First-principles data

crystal	symmetry	case	theory	result	experiment
SrMg2N2	P-3m1	-	r2SCAN	calculated largest eigenvalue gap in the neighborhood of the Fermi level 2.421 eV; calculated E_LUMO − E_HOMO 2.421 eV	-
MnZnAl4Te8	P1	neutral Al vacancy (site 2 of 2), 28-atom cell	LDA	calculated E_LUMO − E_HOMO 0.000 eV	-
wurtzite CdSe	P63mc	(10-10) surface, 11.2 Å film	HSE06	calculated Eg (direct) 2.067 eV	bulk CdSe (hexagonal, P63mc): band gap = 1.74 eV
(11-20)-oriented δ-tungsten mononitride surface	P-6m2	5.7 Å thick film	PBE	average distance from each atom to its closest neighbor 2.109 Å; film thickness measured between the outermost atomic centers 4.139 Å; minimum distance between any two atoms 2.090 Å	-
graphite (C)	P63/mmc	-	r²SCAN+rVV10	unit-cell edge length a 2.457 Å; unit-cell parameter c 6.673 Å	a = 2.461, c = 6.708 Å (graphite)
(100)-oriented Fe2AlB2 MAB phase surface	-	8.7 Å thick film	PET-OMat-S (machine-learned potential)	surface energy σ 2.8 J m-2	-
C49 titanium disilicide	Cmcm	-	PBE	V/N 14 Å³/atom	TiSi2 (Fddd): volume = 14.14 Å³/atom (diffraction)
NbMoN2	P3m1	(11-20) surface, 7.3 Å film	PBE	surface energy σ 2.5 J m-2	-